Computed values

With r2SCAN, we obtain for B2 RbBr an average volume per atom of 35.2 Å³ per atom. When RbBr (Fm-3m) is measured, the volume is 40.65 Å³/atom (diffraction).
Calculations on BaAgVF6 [P-31c, trigonal] with PBE+U yield an average volume per atom of 18.0 Å³ per atom.
With PBE, we obtain for Sb2S2Te [I4/mmm, tetragonal] (external pressure of 1.5 GPa) an average volume per atom of 25.1 Å³ per atom.
With LDA, we obtain for bcc In an average volume per atom of 25.1 Å³ per atom. Experimentally, In (I4/mmm) has a volume of 26.14 Å³/atom (diffraction).